DFT-r2SCAN gives ordered Sn0.5Ge0.5N [R-3m] an atomic volume of 13.6 Å³/atom. DFT-r2SCAN predicts that Ti3RuZn2 [I4/mmm] (I4/mmm order with 67% unlike pairs) has an atomic volume of 15.0 Å³/atom. SevenNet-0 (machine-learned potential) gives Sc3Au2Zn2Sn2 [Cm] an atomic volume of 20.0 Å³/atom. DFT-r2SCAN gives YGaGe [P63/mmc] an atomic volume of 20.5 Å³/atom. DFT-r2SCAN predicts that CaSr3Pd [I4mm] has an atomic volume of 44.0 Å³/atom. DFT-HSE06 predicts that La2Y3LuO9 [P3m1] (-1.6% biaxial strain parallel to (10-10)) has an atomic volume of 14.2 Å³/atom. DFT-r2SCAN gives Ag2PbSiO4 [I-4] (at 4 GPa) an atomic volume of 13.9 Å³/atom. DFT-HSE06 gives Rb4CuAgP2 [Cm] an atomic volume of 30.9 Å³/atom. SCAN gives Ba2Zr2S5 [P4/mmm] an atomic volume of 25.8 Å³/atom. rVV10 gives C6H6N2OS2 [P21] (at 1 gigapascals) an atomic volume of 10.6 Å³/atom. In experiments on C6H6N2OS2 (P21) at ambient pressure, the volume is 11.79 Å³/atom (203 K, diffraction). DFT (LDA) gives rock-salt YN [Fm-3m] (+1% [001] uniaxial strain) an atomic volume of 14.1 Å³/atom. Experiment gives unstrained YN (Fm-3m) a volume of 14.65 Å³/atom (diffraction). DFT-r2SCAN predicts that CoAgBi6 [R-3] has an atomic volume of 27.9 Å³/atom. vdW-DF-C09 predicts that HfMgTi2As2 [I4mm] has an atomic volume of 17.5 Å³/atom. rev-vdW-DF2 predicts that In3GaTeSe3 [Cm] has an atomic volume of 30.0 Å³/atom. DFT-PBEsol predicts that ScHfCoZn [P4mm] (NSP calculation) has an atomic volume of 16.3 Å³/atom. PET-OMat-S (machine-learned potential) predicts that CuSbSn [R-3m] (remark: doubtful: it relaxed to a cell whose proportions differ from the given one's by over 8%) has an atomic volume of 23.4 Å³/atom. PET-MAD-S 1.6 (machine-learned potential) predicts that Cd4BeS5 [R3m] has an atomic volume of 23.1 Å³/atom. DFT-HSE06 predicts that Li2AlGaSe4 [I-4] has an atomic volume of 23.3 Å³/atom. DFT-PBEsol predicts that Cr2TaHfC4 [P2/m] (remark: not the ground state) has an atomic volume of 10.0 Å³/atom. optB86b-vdW gives NbW2MoTe8 [P3m1] an atomic volume of 25.7 Å³/atom. PET-MAD-S 1.6 (machine-learned potential) predicts that WMo2 [P-1] has an atomic volume of 15.9 Å³/atom. PET-OMat-S (machine-learned potential) predicts that In3NP2 [P3m1] has an atomic volume of 22.8 Å³/atom. DFT-PBEsol predicts that CsVBr6 [F-43m] has an atomic volume of 34.7 Å³/atom. DFT-r2SCAN gives MgZn6Te7 [R3m] (+1.5% biaxial strain in the (11-20) plane) an atomic volume of 29.8 Å³/atom. rVV10 gives HfMo2Se8 [P-3m1] an atomic volume of 29.0 Å³/atom. SevenNet-0 (machine-learned potential) gives Ti2MoCu6 [P6/mmm] (at 4.5 GPa) an atomic volume of 13.0 Å³/atom. r2SCAN+D3(BJ) gives SnS2 [R-3m] (-2.4% [1-100] uniaxial strain) an atomic volume of 22.9 Å³/atom. DFT-PBEsol predicts that Ba5Bi4 [Cmce] (at 1 gigapascals) has an atomic volume of 40.3 Å³/atom. DFT-PBEsol predicts that SnGe3Pb6 [Imm2] has an atomic volume of 34.6 Å³/atom. DFT-PBEsol gives MgAgInSe2S [P1] (P1 configuration, 56% heteroatomic pairs) an atomic volume of 25.7 Å³/atom. SevenNet-l3i5 (machine-learned potential) predicts that CsCl-type PbSe (at 6 gigapascals) has an atomic volume of 24.6 Å³/atom. In experiments on PbSe (Fm-3m) at ambient pressure, the volume is 28.45 Å³/atom (120 K, diffraction). DFT-r2SCAN predicts that LiMgLa2Ir2Si4 [C222] has an atomic volume of 18.3 Å³/atom.